Computed values

orthorhombic perovskite EuO3Rh / r2SCAN meta-GGA / saturation magnetic polarisation Js 1.18 T
Bi3ScO6 in R-3 / r2SCAN meta-GGA / effective mass of holes in the a–b plane 1.3 m0 / c-axis hole effective mass 4.0 m0
K2Li2NpO4 in C2/m / r²SCAN+U / average volume per atom 14.4 Å³/atom
As2Bi2Sc5 in Cmce / r2SCAN meta-GGA / N(EF) 0.60 per eV per atom
CuGa2GeO6 in P1 / r2SCAN meta-GGA / bulk modulus B0 197 GPa
FNb5O12 in Pmma / r²SCAN shifted to the HSE06 gap / refractive index n along [100] at λ = 589 nm 2.32 / b-axis refractive index at 589 nm 2.74 / refractive index along the c axis at 589 nm 2.24
AgOSbSe in P4/nmm / HSE06 hybrid DFT / computed E_gap 0.67 eV
BaCmAgPo3 in Cmcm / r²SCAN+rVV10 / closest Ag–Po contact distance 2.88 Å / shortest Cm–Po bond length 3.21 Å / closest Ba–Po contact distance 3.55 Å
Ga2Mg4Y in Cmmm / r2SCAN meta-GGA / wavelength at the reflectance minimum 700 nm / reflectance at the local minimum of the reflection spectrum 61 %
ordered Sr1.5Ca0.5NCl in Cm / r2SCAN meta-GGA / zz component of the Ca electric-field-gradient tensor in its principal axis system 2.68 ×10²¹ V/m² / EFG asymmetry parameter η at the Ca site 0.12 / Ca NQCC (absolute value) 2.65 MHz / Ca NQR frequency ν_NQR (highest line) 0.566 MHz
FePt5 in P-62m / r2SCAN meta-GGA / reflectance at a wavelength of 450 nm 61 % / reflectance at a wavelength of 550 nm 66 % / reflectance at a wavelength of 633 nm 69 % / reflectance at a wavelength of 650 nm 70 %
Fe2IrGa in P4/mmm / r2SCAN meta-GGA / Fe 3d electron count per atom (filled states) 6.6 / barycentre of the filled part of the Fe 3d band referenced to the Fermi energy -3.11 eV / Ir 5d electron count per atom (filled states) 8.1 / barycentre of the filled part of the Ir 5d band referenced to the Fermi energy -3.27 eV / Ga 4s electron count per atom (filled states) 1.3 / barycentre of the filled part of the Ga 4s band referenced to the Fermi energy -7.83 eV
F4K2O2Pu in C2/m / r2SCAN meta-GGA / magnitude of the Pu spin magnetic moment with spin-orbit coupling 1.52 μ_B / net spin magnetisation including spin-orbit coupling 1.88 μB per formula unit
BaLi2Nb2O7 in C2/m / HSE06 hybrid DFT / computed Eg (direct) 3.65 eV / computed band gap including spin-orbit coupling 3.26 eV
Te in Pnnm / r²SCAN+rVV10 / zz component of the Te electric-field-gradient tensor in its principal axis system -51.6 ×10²¹ V/m² / EFG asymmetry parameter η at the Te site 0.35 [experiment: Te (P3121): field gradient asymmetry 0.64 (for Te, at 4.2 K, by Mössbauer spectroscopy, on a single crystal)]
Ag2CaF8 in C2/c / r²SCAN shifted to the HSE06 gap / real part of the refractive index at 589 nm with the electric field 11° off the a axis 1.44 / b-axis refractive index at 589 nm 1.80 / 589 nm refractive index for polarization 17° off the c-axis 1.88